{"formula": "AlTi4N3", "sg": "P63/mmc", "case": "cadmium substitutional on titanium (3-fold site), dopant: Cd, 3.12%", "xc": "HSE06 hybrid DFT", "calculated HOMO-LUMO energy gap ΔEHL [eV]": 0.000}
{"formula": "AgNaC2N2", "sg": "R-3m", "case": "mercury substitutional on silver, 1-in-4 replacement", "xc": "PBE0-1/3", "calculated HOMO-LUMO energy gap ΔEHL [eV]": 0.000}
{"formula": "chalcopyrite magnesium germanium diphosphide", "case": "tungsten substitutional on magnesium, dopant: W, 12.5%", "xc": "HSE06 hybrid DFT", "calculated HOMO-LUMO energy gap ΔEHL [eV]": 0.799}
{"formula": "AlGa6As7", "sg": "Imm2", "case": "neutral gallium-on-arsenic antisite defect (site 3 of 4), 28-atom host supercell", "xc": "DFT (PBEsol)", "calculated HOMO-LUMO energy gap ΔEHL [eV]": 0.000}
{"formula": "Sn2PbSe2Te", "sg": "P3m1", "case": "gallium substitutional on tin (next to 3 Se and 3 Te), 1-in-8 replacement", "xc": "HSE06 hybrid DFT", "calculated HOMO-LUMO energy gap ΔEHL [eV]": 0.000}
{"formula": "TiS3 (titanium trisulphide)", "sg": "P21/m", "case": "tungsten substitutional on titanium, 1-in-8 replacement", "xc": "B3PW91", "calculated HOMO-LUMO energy gap ΔEHL [eV]": 0.954}
{"formula": "Hg3Cd3SeTe5", "sg": "P3m1", "case": "neutral cadmium vacancy (site 2 of 3), 36-atom host supercell", "xc": "AM05", "remark": "doubtful: the moment doesn't fit the electron count, so bands are partly filled on this k-mesh", "calculated HOMO-LUMO energy gap ΔEHL [eV]": 0.000}
{"formula": "orthorhombic calcium titanium trioxide", "sg": "Pnma", "case": "silver substitutional on titanium, 1-in-8 replacement", "xc": "HSE06 hybrid DFT", "calculated HOMO-LUMO energy gap ΔEHL [eV]": 0.000}
{"formula": "In8P5Sb3", "sg": "Cm", "case": "neutral lithium at an interstitial site, 32-atom host supercell", "xc": "AM05", "calculated HOMO-LUMO energy gap ΔEHL [eV]": 0.000}
{"formula": "Ga7N4P3", "sg": "R3m", "xc": "AM05", "calculated HOMO-LUMO energy gap ΔEHL [eV]": 0.000}
{"formula": "Cu2Te2O5Cl2", "sg": "P-4", "xc": "TPSSh", "remark": "not the ground state", "calculated HOMO-LUMO energy gap ΔEHL [eV]": 1.970, "highest spin magnetic moment among all atomic sites [Bohr magnetons]": 0.649, "expt.": "ordered moment = 0.88 μB (single crystal, for Cu, 2 K, single-crystal neutron diffraction with polarimetry)"}
{"formula": "Zr3Ca3Te3S2O16", "sg": "P1", "case": "small pair separation", "xc": "vdW-DF3-opt1", "calculated HOMO-LUMO energy gap ΔEHL [eV]": 0.768}
{"formula": "KCrO2 (potassium chromite)", "sg": "P63/mmc", "case": "neutral chromium vacancy, 32-atom host supercell", "xc": "HSE12", "remark": "not the ground state", "calculated HOMO-LUMO energy gap ΔEHL [eV]": 0.927, "net magnetic moment of the simulation cell (spin only) [Bohr magnetons]": 18, "highest spin magnetic moment among all atomic sites [Bohr magnetons]": 2.662}
{"formula": "PdRbCsSe2", "sg": "Imm2", "case": "neutral rubidium vacancy, 35-atom host supercell", "xc": "HSE06 hybrid DFT", "remark": "doubtful: the run may have ended in a false, metastable or unconverged electronic or spin state", "calculated HOMO-LUMO energy gap ΔEHL [eV]": 0.000}
{"formula": "Ge6S3SeTe2", "sg": "P1", "case": "arsenic substitutional on tellurium (site 1 of 2), 1-in-4 replacement", "xc": "HSE06 hybrid DFT", "calculated HOMO-LUMO energy gap ΔEHL [eV]": 0.000}
{"formula": "Hg4SSeTe2", "sg": "I-42m", "xc": "HISS", "calculated HOMO-LUMO energy gap ΔEHL [eV]": 0.119}
{"formula": "AlIn6As6Sb", "sg": "R3m", "case": "neutral hydrogen at an interstitial site, 42-atom host supercell", "xc": "r2SCAN meta-GGA", "calculated HOMO-LUMO energy gap ΔEHL [eV]": 0.000}
{"formula": "2H-tungsten(IV) telluride", "case": "gold substitutional on tungsten, 1-in-8 replacement", "xc": "DD-RSH-CAM", "calculated HOMO-LUMO energy gap ΔEHL [eV]": 0.000}
{"formula": "VIn2AlO6", "sg": "R3", "xc": "AK13", "calculated HOMO-LUMO energy gap ΔEHL [eV]": 0.932}
{"formula": "Ga2ZnGeO6", "sg": "P-3m1", "case": "neutral oxygen vacancy (next to 3 Ga), 40-atom host supercell", "xc": "r2SCAN+D3(BJ)", "calculated HOMO-LUMO energy gap ΔEHL [eV]": 0.053}
{"formula": "Sr2CoReO6", "sg": "P21/c", "xc": "SCAN+rVV10", "remark": "not the ground state; doubtful", "calculated HOMO-LUMO energy gap ΔEHL [eV]": 0.000}
{"formula": "Ga5As3Sb2", "sg": "Cm", "case": "neutral fluorine at an interstitial site, 30-atom host supercell", "xc": "DFT-LDA", "calculated HOMO-LUMO energy gap ΔEHL [eV]": 0.000}
{"formula": "PbSnSeTe", "sg": "Pmm2", "case": "neutral Sn vacancy (next to 4 Se and 2 Te), 32-atom cell", "xc": "HSE06 hybrid DFT", "calculated HOMO-LUMO energy gap ΔEHL [eV]": 0.000}
{"formula": "Ga3InAsSb3", "sg": "Pmm2", "xc": "r2SCAN meta-GGA", "calculated HOMO-LUMO energy gap ΔEHL [eV]": 0.061}